Simulation summary

1. Ti3CrCN3 (Cm), -3% uniaxial strain along [001]: r2SCAN meta-GGA average volume per atom 9.3 Å³/atom
2. Ti2Ni3Si (P63/mmc): DFT (PBE) average volume per atom 12.6 Å³/atom
3. trigonal Be2TaScGe2 (P-3m1), at 4 GPa: DFT (PBEsol) average volume per atom 13.7 Å³/atom
4. monoclinic CoAgNi2Ge4 (Pm): MACE-MPA-0 (machine-learned potential) average volume per atom 14.8 Å³/atom
5. tetragonal TaSbO5 (I4mm): PET-OMat-S (machine-learned potential) average volume per atom 18.9 Å³/atom
6. orthorhombic niobia (Nb2O5) (Pmm2), -1.6% biaxial strain in the (010) plane: DFT (PBEsol) average volume per atom 12.0 Å³/atom [experimental value: unstrained Nb2O5 (C2/c): volume = 11.91 Å³/atom (diffraction)]
7. zincblende SnGe: r2SCAN meta-GGA average volume per atom 28.8 Å³/atom
8. rhombohedral AgBiO2 (R-3m): r2SCAN meta-GGA average volume per atom 18.4 Å³/atom
9. orthorhombic ZrVSi2 (Immm): DFT (PBEsol) average volume per atom 15.3 Å³/atom
10. rhombohedral TaWMoP3 (R3): DFT (PBE) average volume per atom 15.0 Å³/atom
11. CoPd3Cu2Sn6 (P-3m1): SevenNet-l3i5 (machine-learned potential) average volume per atom 19.5 Å³/atom
12. RuCo3Si8 (R-3m), at 5 GPa: PET-OMAD-S (machine-learned potential) average volume per atom 12.7 Å³/atom
13. alpha′-Ag3In (Pm-3m), at 10 GPa: DFT (PBEsol) average volume per atom 16.4 Å³/atom [experimental value: Ag3In (Pm-3m) at ambient pressure: volume = 17.79 Å³/atom (diffraction)]
14. orthorhombic In2GaAlSb4 (Pmm2), -3% uniaxial strain along [010]: DFT (PBEsol) average volume per atom 31.3 Å³/atom
15. trigonal PbSi2CGe2 (P3m1): DFT (PBE) (remark: doubtful: the cells may differ in a second way, such as a distortion that only some of them made, so their differences needn't come from the stated change) average volume per atom 19.3 Å³/atom
16. orthorhombic Cd4HgTe5 (Imm2): MACE-MPA-0 (machine-learned potential) average volume per atom 36.9 Å³/atom